cubic ordered PtSi$_{0.75}$Ge$_{1.25}$ in P-43m, No. 215 by rMS-RPBEl → near-Fermi-level density of states (DOS, window half-width ≈ 0.4 eV) 0.351 states/eV per atom
orthorhombic CoSi in Pnma, No. 62, ε$_{biax}$ = +2.4% in the (001) plane, all other strains zero by PBEsol (remark: without LO-TO splitting) → highest phonon wavenumber at q = 0 (without LO–TO splitting) 420 cm^-1; vs experimental value: unstrained CoSi (P213): highest zone-centre phonon = 420 cm⁻¹ (single crystal, infrared reflectivity)